MnRu in Imma, #74 | optB86b-vdW | density of states within about 0.2 eV of the Fermi energy: 1.067 states/eV per atom | Fermi-surface average of v_F: 2.865 10⁵ m/s | spin polarisation in the vicinity of the Fermi level: 30.91 % | largest single-site spin moment (m_max): 3.075 Bohr magnetons
Cu2MnGeS4 in I-42m, #121 | WC | calculated band gap: 0.4 eV [expt.: Cu2MnGeS4 (Pmn21): optical gap = 2.21 eV (from a fit that takes the gap as direct, at an unstated temperature, by diffuse reflectance, on a powder)]